PBE predicts that Ba2HfMnO6 [P4/mmm] (remark: not the ground state) has a formation energy per atom of -2.75 eV per atom.
LDA gives Ag5AuIn2 [C222] (+1.6% uniaxial strain along [010]) (remark: doubtful: the k-mesh, or the interpolation on it, may be too coarse) a density of electronic states g(E) within roughly 0.2 eV on either side of the Fermi level of 0.283 states/eV per atom.
LAK gives Na₂AlBC₂ [P6̄m2, no. 187] (P = 6 GPa) an atomic volume of 11.6 Å³ per atom.
PBE0+D3(BJ)-ATM gives ordered Sc₀.₅In₀.₅N [P4/mmm, no. 123] (remark: doubtful: it includes the strain energy of another functional's geometry) a relative energy E_rel (reference: R3̄m ordering) of 30.16 meV/atom.
LDA predicts that ordered Ga₀.₆In₀.₄P [R3m, no. 160] has a directionally averaged hole effective mass (harmonic mean) of 0.169 m_0.
PBE gives Rb₂MnSe₂ [Ibam, no. 72] (under biaxial strain of +1.2% in the (100) plane) an atomic volume of 34.8 Å³ per atom. Experiment gives unstrained Rb2MnSe2 (Ibam) a volume of 33.13 Å³/atom (diffraction).
PBE predicts that Sc2InN3 [Immm] has a unit-cell parameter a of 3.253 angstrom, a b of 4.588 angstrom, a cell parameter along the c axis of 9.687 angstrom, a density of 5.667 g/cm^3, a ⟨d_NN⟩ of 2.248 angstrom and a min. Sc–1NN distance of 2.225 angstrom.
PBEsol predicts that PtSn₄ [Ccce, no. 68] (under biaxial strain of -1% in the (001) plane) has a density of electronic states g(E) within roughly 0.2 eV on either side of the Fermi level of 0.297 states/eV per atom, an energy relative to the unstrained structure of 1.979 meV/atom and a mean in-plane stress (negative in compression) of -1.496 GPa.
PET-OMat-S+D3(BJ) (machine-learned potential) gives ordered W₀.₅Mo₀.₅SSe [P3m1, no. 156] (under biaxial strain of -1% in the (0001) plane) an atomic volume of 18.3 Å³ per atom.
EAM (force field) gives Co2Pt2PdNi [C2/m] (+1% biaxial strain in the (001) plane, other dimensions held) an energy relative to the unstrained structure of 3.797 meV/atom and a mean in-plane stress (negative in compression) of 4.658 GPa.
r²SCAN predicts that NbSSe [P3̄m1, no. 164] (P3̄m1 chemical order, 15% hetero-pairs) (remark: doubtful) has a density of electronic states g(E) within roughly 0.4 eV on either side of the Fermi level of 0.682 states/eV per atom.
PBEsol predicts that copper(I) gallium oxide (CuGaO₂) [P6₃/mmc, no. 194] (using the CuInO₂ cell parameters) (remark: without LO-TO splitting) has a highest-frequency Γ mode without LO–TO splitting of 586 cm⁻¹. In experiments on unstrained CuGaO2 (rhombohedral delafossite, R-3m), the highest zone-centre phonon is 729 cm⁻¹ (Raman spectroscopy).